Simulation summary

MnIn2Cr2S6 (space group C2/m)
functional: r2SCAN
mean phonon frequency ⟨ω⟩ for Mn atoms: 143 1/cm
mean phonon frequency ⟨ω⟩ for In atoms: 102 1/cm
mean phonon frequency ⟨ω⟩ for Cr atoms: 200 1/cm
mean phonon frequency ⟨ω⟩ for S atoms: 218 1/cm

NiPdS4 (space group C2/c), at 300 K
functional: r²SCAN+rVV10
50% quantile of the κL-weighted phonon frequency distribution: 49 1/cm
90% quantile of the κL-weighted phonon frequency distribution: 141 1/cm

Gd2HfO5 (space group Pnma), at 300 K
functional: r2SCAN
median group velocity of heat-carrying phonons along the direction of highest thermal conductivity: 2.1 km/s
median lifetime of heat-carrying phonons along the direction of highest thermal conductivity: 17 ps

LaMnSi (space group P4/nmm)
functional: PBEsol
300 K current-weighted mean free path of conduction electrons: 2.5 nm
unsigned degree of spin polarization of the electric current: 0.0 %

InVSbO6 (space group C2/c)
functional: r²SCAN+U and HSE06
band center of the strongest IR absorption: 471 1/cm
infrared intensity IIR of the strongest IR-active phonon: 1467 km/mol
ΣI_IR: 9062 km/mol
ωLO,max: 777 1/cm

Ag5VS4F2 (space group Amm2)
functional: r²SCAN + SOC
remark: The undoped crystal's own electrons and holes change the coefficient by 10 μV/K or more up to 10¹⁹ per cm³ at 600 K and up to 10²⁰ at 900 K, and the second set's often at heavier doping and lower temperature too. Those values hang on the gap, and on giving electrons and holes the same relaxation time. r2SCAN usually makes a gap too narrow. HSE06 gives these bands a gap of 1.10 eV
intrinsic carrier concentration ni at room temperature: 1.2e+16 cm^-3
intrinsic carrier concentration ni at T = 600 K: 2.5e+18 cm^-3
intrinsic carrier concentration ni at T = 900 K: 2e+19 cm^-3

Ti6O (space group P-31c)
functional: r2SCAN
temperature coefficient of resistance (TCR) at room temperature: 0.37 % per K
77 K resistivity: 13 uOhm cm
ρ_wire (8 nm, 300 K, best of three axes): 120 uOhm cm
300 K current-weighted mean free path of conduction electrons: 3.0 nm
τ_Drude (300 K): 11 fs
electronic thermal conductivity κe at room temperature estimated using the Wiedemann-Franz law: 7.7 W/m·K

FePd2 (space group I4/mmm)
functional: PBEsol
ħω_p (majority spin): 5.1 eV
majority-spin electronic density of states N_↑(EF): 0.13 per eV per atom
λep for majority-spin carriers: 0.063
transport EPC parameter in the majority spin channel: 0.057
minority-spin plasma energy: 3.9 eV
density of states at the Fermi energy in the minority spin channel: 0.53 per eV per atom

Sr2Si2O5(OH)2·H2O (space group Fdd2)
functional: r2SCAN
average on-site force constant of Sr: 124 N/m
average on-site force constant of H: 209 N/m
average on-site force constant of Si: 753 N/m
average on-site force constant of O: 346 N/m

MnSnTe2 (space group R-3m)
functional: r²SCAN+rVV10
per-axis rms displacement of Mn atoms from equilibrium at 298 K: 0.118 Å
per-axis rms displacement of Sn atoms from equilibrium at 298 K: 0.115 Å
per-axis rms displacement of Te atoms from equilibrium at 298 K: 0.103 Å

Sc5Bi4Te (space group I4/m)
functional: PBEsol + SOC
resistivity ρa at room temperature: 26 uOhm cm
ρc(300 K): 27 uOhm cm

V6O5F19 (space group Cm)
functional: r²SCAN+U+rVV10 and HSE06
ωLO,max: 1086 1/cm

KNiIO6 (space group P312), electrons
functional: HSE06 + SOC
max. power factor/τ (T = 300 K): 16 ×10¹⁰ W/(m K² s)
max. power factor/τ (T = 600 K): 22 ×10¹⁰ W/(m K² s)
max. power factor/τ (T = 900 K): 23 ×10¹⁰ W/(m K² s)

CaAu2F12 (space group C2), negative charge carriers (e⁻)
functional: r²SCAN + SOC
remark: The electrons are so heavy that they may hop rather than move in bands, which the calculation assumes
900 K Seebeck coefficient when doped to 1e+18 carriers per cubic centimeter: -840 uV/K
900 K Seebeck coefficient when doped to 1e+19 carriers per cubic centimeter: -642 uV/K
900 K Seebeck coefficient when doped to 1e+20 carriers per cubic centimeter: -444 uV/K
900 K Seebeck coefficient when doped to 1e+21 carriers per cubic centimeter: -244 uV/K

MgMnGe2O6 (space group C2/c)
functional: r²SCAN+U
per-axis rms displacement of Mg atoms from equilibrium at 0 K: 0.050 Å
per-axis rms displacement of Mn atoms from equilibrium at 0 K: 0.044 Å
per-axis rms displacement of Ge atoms from equilibrium at 0 K: 0.035 Å
per-axis rms displacement of O atoms from equilibrium at 0 K: 0.055 Å

Mg3Nb6O11 (space group P-3m1)
functional: r2SCAN
remark: By 300 K the gap moves by over half of itself, which is too much for a theory of second order
mh* (Fröhlich model): 1.9 mₑ
electron Fröhlich mass: 1.3 mₑ

CaMg3O4 (space group Cmmm), negative charge carriers (e⁻)
functional: r²SCAN + SOC
max. power factor/τ (T = 300 K): 2.5 ×10¹⁰ W/(m K² s)
max. power factor/τ (T = 600 K): 7.0 ×10¹⁰ W/(m K² s)
max. power factor/τ (T = 900 K): 13 ×10¹⁰ W/(m K² s)

PbB5O7F3 (space group Cmc21)
functional: r2SCAN
Fröhlich coupling constant α for electrons: 9.62
Fröhlich α (holes): 7.54
mean polar LO phonon energy: 51 meV

MgPtTeO6 (space group P-31c)
functional: r2SCAN
specific heat capacity at constant volume cV (T = 298 K): 0.360 kJ/(kg K)

zirconium pyrophosphate (ZrP2O7) (space group Pnnm)
functional: r2SCAN
cell volume per atom: 15.7 Å^3/atom
measured: ZrP2O7 (Pbca): volume 14.01 Å³/atom (diffraction)

Zn2SnSiAs4 (space group I-42m)
functional: r2SCAN
elastic stiffness constant C11: 107 GPa
elastic stiffness constant C12: 51.5 GPa
elastic stiffness constant C13: 51.2 GPa
elastic stiffness constant C33: 107 GPa
elastic stiffness constant C44: 53.4 GPa
elastic stiffness constant C66: 55.0 GPa

half-Heusler LuNiSb
functional: r2SCAN
largest linear electro-optic coefficient: 2.77 pm/V
largest EO figure of merit n³r: 190 pm/V
highest n³r normalized by the relative permittivity in the field direction: 9.66 pm/V
refraction index: 4.094

La3MoO7 (space group P212121)
functional: r²SCAN+U
rms displacement of O along the a axis at 298 K: 0.104 Å
u_rms(O) along b at 298 K: 0.084 Å
u_rms of O along c at 298 K: 0.089 Å

CALYO (CaYAlO4) (space group I4mm), negative charge carriers (e⁻)
functional: HSE06 + SOC
600 K Seebeck coefficient when doped to 1e+18 carriers per cubic centimeter: -514 uV/K
600 K Seebeck coefficient when doped to 1e+19 carriers per cubic centimeter: -318 uV/K
600 K Seebeck coefficient when doped to 1e+20 carriers per cubic centimeter: -139 uV/K

Ca2Mg2As2O (space group I4/mmm), holes
functional: r²SCAN + SOC
max. power factor/τ (T = 300 K): 13 ×10¹⁰ W/(m K² s)
max. power factor/τ (T = 600 K): 49 ×10¹⁰ W/(m K² s)
max. power factor/τ (T = 900 K): 90 ×10¹⁰ W/(m K² s)

silicon ditelluride (SiTe2) (space group P21/c)
functional: r²SCAN+rVV10
remark: without LO-TO splitting
ω_max(Γ): 398 1/cm

Rb2BaMo2O8 (space group R-3m), electrons
functional: HSE06 + SOC
max. power factor/τ (T = 300 K): 12 ×10¹⁰ W/(m K² s)
max. power factor/τ (T = 600 K): 16 ×10¹⁰ W/(m K² s)
max. power factor/τ (T = 900 K): 16 ×10¹⁰ W/(m K² s)

strontium zirconate (SrZrO3) (space group Pnma), p-type carriers
functional: r²SCAN + SOC
900 K Seebeck coefficient when doped to 1e+18 carriers per cubic centimeter: 903 uV/K
900 K Seebeck coefficient when doped to 1e+19 carriers per cubic centimeter: 705 uV/K
900 K Seebeck coefficient when doped to 1e+20 carriers per cubic centimeter: 507 uV/K
900 K Seebeck coefficient when doped to 1e+21 carriers per cubic centimeter: 309 uV/K

La2GaAlO6 (space group C2/m)
functional: r2SCAN
vibrational Helmholtz free energy at 50 K: 64 meV atom⁻¹
vibrational Helmholtz free energy at 100 K: 62 meV atom⁻¹
vibrational Helmholtz free energy at 200 K: 53 meV atom⁻¹
vibrational Helmholtz free energy at 298 K: 36 meV atom⁻¹
vibrational Helmholtz free energy at 600 K: -52 meV atom⁻¹
vibrational Helmholtz free energy at 1000 K: -225 meV atom⁻¹

zavaritskite (bismuth oxyfluoride)
functional: r2SCAN
Raman shift Δν̃ of the most intense peak: 169 1/cm
percentage of the total Raman spectral area in the strongest line: 69
Raman scattering efficiency of the most intense mode: 390 ×10⁻⁹ per cm per sr
Raman efficiency (total): 570 ×10⁻⁹ per cm per sr
average high-frequency dielectric constant ε∞: 4.57

Ag3VSeS3 (space group R3m)
functional: r²SCAN+rVV10 and r²SCAN
Fröhlich α (holes): 0.272
Eb (hole polaron): 8.6 meV
polaron mass for holes: 0.83 mₑ
mean polar LO phonon energy: 32 meV

CuZnCoF6 (space group C2/c)
functional: r²SCAN+U and HSE06
static dielectric constant κ: 6.5